First-principles data

| formula | space group | system | method | remark | largest on-site spin moment [μ_B] | expt. |
|---|---|---|---|---|---|---|
| NdRh2Ge2 | I4/mmm | (100) surface, 8.2 Å film | GGA-PBEsol | - | 3.437 | - |
| V2Sn3S10 | C2/m | 2D sheet, thickness 1 layer | rVV10 | - | 0.949 | - |
| MoTlOI4 | P1 | - | r2SCAN+rVV10 | not the ground state | 0.472 | - |
| Ti3Pd2 | P4/mmm | (110) surface, 8.0 Å film | r²SCAN | doubtful: two programs disagree under PBEsol | 1.357 | - |
| CePt4B | P6/mmm | - | GGA-PBEsol | - | 0.411 | - |
| Cu3Nb2O8 | P-1 | - | r²SCAN | not the ground state | 0.681 | ordered moment 0.69 μB (triclinic, polar helicoidal magnetic phase, powder, for Cu, 1.6 K) |
| Cu15IrAl16O32 | R-3m | - | Hartree-Fock | - | 1.456 | - |
| Mo3VS3Se5 | P3m1 | Ti atom occupying a Mo lattice site (site 1 of 3), 1-in-9 replacement | HSE03 | - | 1.195 | - |
| Co2B2O5 | P-1 | - | r2SCAN+rVV10 | - | 2.657 | - |
| CuTa2O6 | P-1 | (100)-oriented surface, 3.6 Å slab | HSEsol | not the ground state | 0.755 | - |
| CaFeO2Br | C2/m | - | HSE | - | 4.182 | - |
| Na4NpO5 | I4/m | - | GGA-PBEsol | - | 0.921 | - |
| Cs2MnBr6 | Fm-3m | - | HSE | - | 3.596 | - |
| NbMoS3Se | Cm | 2D sheet, 2-layer stack | HSE06+D3(BJ) | doubtful: the run may have ended in a false, metastable or unconverged electronic or spin state | 0.338 | - |
| CrSeBr | Pmmn | 2D sheet, thickness 1 layer | TASK | - | 3.480 | - |
| CaZrF6 | Cmme | neutral Ca-on-Zr antisite defect, 32-site supercell | r2SCAN+D3(BJ) | doubtful: the cell's symmetry or starting geometry may have kept it from a lower structure | 0.305 | - |
| TlMnAsI6 | P312 | (11-20) surface, 14.6 Å film | GGA-PBEsol | - | 4.391 | - |
| Cs4RuO4 | C2/m | (010) surface, 9.9 Å film | HISS | - | 1.208 | - |
| Zn3Mo2O9 | P21/m | vanadium atom occupying a Zn lattice site (site 2 of 3), 1-in-6 replacement | r²SCAN | doubtful: two programs disagree under PBEsol | 2.276 | - |
| HfNb2Cr2N5 | R3m | - | r2SCAN+rVV10 | - | 2.502 | - |
| Sc2Mn2O7 | Fd-3m | - | TM | - | 2.774 | - |
| CdCo2F6 | P-31m | - | GGA-PBEsol | - | 2.619 | - |
| Fe2O3 | R-3c | Br atom occupying an O lattice site, 1-in-24 replacement | HISS | - | 4.206 | - |
| AgMnO2 | C2/m | (010) surface, 8.6 Å film | TM | not the ground state | 3.686 | - |